First-principles data

formula  space group  case  experimental value  functional  remark  result
PbAg4Sb2  R-3m  -  -  PET-MAD-S 1.6 (machine-learned potential)  -  volume 23.1 Å³/atom
CdI2-type SiS₂  -  -  SiS2 (I-42d): volume = 21.34 Å³/atom (diffraction)  PBE+D3(BJ)  -  volume 17.7 Å³/atom
NaFeNb2O6  P4/mmm  at 10 GPa  -  r²SCAN  doubtful: the cells may be in different spin or electronic states, so their differences needn't come from the stated change  net magnetic moment μ 0.32 μB/atom
RuCo  #12  ε_[010] = +2.25%, uniaxial  -  PBE  -  longest Co bond length in the first coordination shell 2.707 Å; average strain perpendicular to the loading direction -0.641 %
BiIn₂SbTe₆  -  two-dimensional crystal, uniaxial strain of +1% parallel to the shortest primitive vector  -  SCAN  -  conduction band minimum below the vacuum level 5.29 eV
Co₃Ni₂Si₁₀  #12  ε_[001] = +1%, uniaxial  -  r²SCAN  -  volume 12.7 Å³/atom
Sn₃S₄Se₂  #8  -0.75% (001) biaxial strain  -  LDA  -  hole effective mass (harmonic mean over directions) 1.188 m_0
HfSnTe₄  #82  +2.4% (001) biaxial strain  -  PBE  -  hole effective mass (harmonic mean over directions) 0.547 m_0; E(ε) − E(0) 0.676 meV atom⁻¹; ⟨σ∥⟩ (tension positive) 0.139 GPa
Ti₄CN₃  #221  ε_[110] = +1%, uniaxial  -  PBEsol  -  volumetric mass density 5.377 g cm⁻³; nearest-neighbor distance averaged over all atoms 2.108 Å; min. C–1NN distance 2.108 Å; longest C bond length in the first coordination shell 2.120 Å; average strain perpendicular to the loading direction -0.220 %
Fe₂Co₂PtNi  #99  +3.6% (001) biaxial strain  -  PBE  -  volume 12.4 Å³/atom
LaInN₂  #123  -  -  PET-OMat-S (machine-learned potential)  -  elastic constant C44 68.96 GPa; Poisson's ratio νH in the Hill approximation 0.286; polycrystalline longitudinal sound velocity 5.219 km s⁻¹; shear sound speed (polycrystalline) 2.859 km s⁻¹; θD^el 373.9 K
HfGeSi₂O₈  #44  -  -  AM05  -  electron band mass 0.37 m_0
SrTiO₃  #221  keeping the SrMnO₃ lattice  unstrained SrTiO3 (perovskite structure, Pm-3m): longitudinal speed of sound = 8.03 km/s (polycrystal); unstrained SrTiO3 (perovskite, Pm-3m): Debye temperature = 689.6 K (298 K, from elastic constants, from room-temperature elastic constants); unstrained SrTiO3 (perovskite, cubic, Pm-3m): transverse speed of sound = 4.778 km/s (298 K, Hill average of single-crystal constants, ultrasonic pulse)  SevenNet-l3i5 (machine-learned potential)  -  polycrystalline longitudinal sound velocity 8.312 km s⁻¹; shear sound speed (polycrystalline) 4.593 km s⁻¹; θD^el 672.1 K
InAlO3  R32  +1.5% uniaxial strain along [0001]  -  PBEsol  -  unit-cell edge length a 5.174 Å; lattice parameter c 13.81 Å; volumetric mass density 5.904 g cm⁻³; nearest-neighbor distance averaged over all atoms 1.978 Å; min. Al–1NN distance 1.928 Å; longest Al bond length in the first coordination shell 1.992 Å
WMoC  #30  ε_[100] = +2%, uniaxial  -  MACE-MPA-0 (machine-learned potential)  -  volume 12.7 Å³/atom
KO₄I  #88  -  volume = 17.49 Å³/atom (diffraction)  SevenNet-0 (machine-learned potential)  -  volume 18.7 Å³/atom
TaMoS₂Se₂  #187  -  -  r²SCAN  -  N(E) within ~0.2 eV of EF 0.419 states/eV per atom
WO₂  #205  -  -  PET-OMat-S (machine-learned potential)  -  polycrystalline longitudinal sound velocity 5.846 km s⁻¹; shear sound speed (polycrystalline) 2.610 km s⁻¹; θD^el 389.1 K
FeNiO₂  #12  ε_[010] = +1%, uniaxial  -  SCAN  -  maximum site-projected spin moment 3.495 μ_B
Mg₂SnSiN₄  #82  -  -  PBE  -  volume 12.5 Å³/atom
AgLiSO₄  #173  keeping the KLiSO₄ lattice  -  AM05  -  calculated minimum direct band gap 2.736 eV
PdRu  #123  keeping the NiRu lattice  -  PBEsol  -  elastic constant C13 464.7 GPa; elastic constant C33 732.0 GPa; elastic constant C44 319.7 GPa; Poisson's ratio νH in the Hill approximation 0.322; polycrystalline longitudinal sound velocity 7.675 km s⁻¹; shear sound speed (polycrystalline) 3.932 km s⁻¹
hcp Ni  -  ε_[11̄00] = -0.8%, uniaxial  -  LDA  doubtful  average Fermi velocity 2.027 10⁵ m/s
YSc₂In₂N₅  #160  -  -  r²SCAN  -  hole effective mass (harmonic mean over directions) 0.431 m_0